Task: estimate the r²SCANh result for A-type Lu2O3 [P-3m1, No. 164].
Answer: calculated band-gap energy 5.5 eV
In the lab, Lu2O3 (Ia-3) shows a band gap of 5.79 eV (optical spectra).

Q: What does GGA-PBEsol give for Zn2SSe [P3m1] (-1% uniaxial strain along [0001])?
A: The calculated band-gap energy is 1.4 eV.

Q: What does PBE+U give for Ba2SnTiO6 (barium tin titanium oxide) [Fm-3m, No. 225]?
A: The calculated band-gap energy is 2.5 eV.

Task: estimate the HSE06@PBE result for BeBr2 (beryllium bromide) [Ibam, No. 72].
Answer: calculated band-gap energy 6.5 eV

Task: estimate the PBE+D3(BJ) result for NaCuH2S2 [Pccm] (remark: doubtful: it relaxed to a cell whose proportions differ from the given one's by over 8%).
Answer: calculated band-gap energy 1.8 eV

Task: estimate the HSEsol result for ordered In0.5Ga0.5P [R3m, No. 160] (with the lattice vectors of InGaAs2).
Answer: calculated band-gap energy 0.8 eV
In the lab, unstrained In0.5Ga0.5P (CuPt-ordered, R3m) shows a band gap of 1.8 eV (298 K, approximate, spontaneously ordered sample).

Task: estimate the SCAN result for AuGaAlSb3 [Imm2].
Answer: calculated band-gap energy 0.0 eV

Q: What does PBE0 give for Mg4HfSiO8 [F-43m, No. 216]?
A: The calculated band-gap energy is 6.8 eV.

Q: What does LDA (VWN) give for GeOSe [P4/nmm, No. 129] (with the lattice vectors of ZrOSe)?
A: The calculated band-gap energy is 0.0 eV.

Q: What does PBE0 give for hexagonal Na3Bi [P63/mmc, No. 194]?
A: The calculated band-gap energy is 0.9 eV.
Measurements on Na3Bi (6-layer polytype, P63/mmc) find a band gap of 0.07 eV (film, 4 layers, 4.5 K, scanning tunnelling spectroscopy).

Task: estimate the GGA-PBEsol result for LaZn2 [P6/mmm] (+2.25% shear strain between [1-100] and [0001]).
Answer: calculated band-gap energy 0.0 eV

Q: What does PBE0 give for In3P2As [Pmm2, No. 25] ((001) plane strained biaxially by -1%)?
A: The calculated band-gap energy is 1.7 eV.